PET-OMat-S (machine-learned potential) run on Fe6PtNi (P-6m2) finished: volume = 12 Å^3/atom
PBE run on tetragonal Ca3BN3 (P4/mmm, No. 123) finished: lattice parameter a = 3.567 Å, unit-cell edge length c = 8.159 Å, density = 2.768 g cm⁻³, average nearest-neighbour interatomic distance = 1.908 Å, min. internuclear distance = 1.354 Å; vs measured: a = 3.549, c = 8.214 Å (diffraction)
PBEsol run on antifluorite lithium telluride, As replacing Te (As_Te), 12.5% As (remark: doubtful: the moment doesn't fit the electron count, so bands are partly filled on this k-mesh) finished: net spin magnetisation per cell = 0.777 Bohr magnetons, largest atomic spin magnetic moment = 0.182 Bohr magnetons
PBEsol run on trigonal lithium niobate(11-20) surface, 7.7 Å film finished: valence band maximum below the vacuum level = 7.2 eV